Calculated properties

With r²SCAN+U, we obtain for W3TeO12 in P1, triclinic a V/N of 12.6 Å³ per atom.
Calculations on La2TiNbO3N3 in P2_1, monoclinic with DFT-HSE06 yield a V/N of 12.7 Å³ per atom.
With DFT-PBEsol, we obtain for TiTaO4 in I-4m2 a V/N of 12.2 Å³ per atom.
With DFT-r2SCAN, we obtain for Sn2SbSe in R-3m, rhombohedral a V/N of 27.8 Å³ per atom.
Calculations on chalcopyrite CuBTe2 with DFT-r2SCAN yield a V/N of 21.9 Å³ per atom.
Calculations on Ba2Ti2NF9 in P2/c, monoclinic with r²SCANh yield a V/N of 14.2 Å³ per atom.
With r²SCAN+rVV10, we obtain for Mg2Sn2As3P in C2 a V/N of 26.7 Å³ per atom.
With DFT-r2SCAN, we obtain for lanthanum dioxide carbonate (La2O2(CO3)) in Cmcm, orthorhombic a V/N of 14.4 Å³ per atom.
Experimentally, SO2 (Aea2) has a volume of 18.45 Å³/atom (143 K, diffraction). With HSE06+D3, we obtain for sulfurous anhydride (SO2) in Aea2, orthorhombic a V/N of 18.1 Å³ per atom.
With DFT-r2SCAN, we obtain for NaAsP2S6 in P2_1, monoclinic a V/N of 23.6 Å³ per atom.
Calculations on Ge2Sb2Te3 in R-3m, rhombohedral with r²SCAN+rVV10 yield a V/N of 28.3 Å³ per atom.
Calculations on V8O8(CO2)F8 in P-1 with r²SCAN+U yield a V/N of 12.1 Å³ per atom.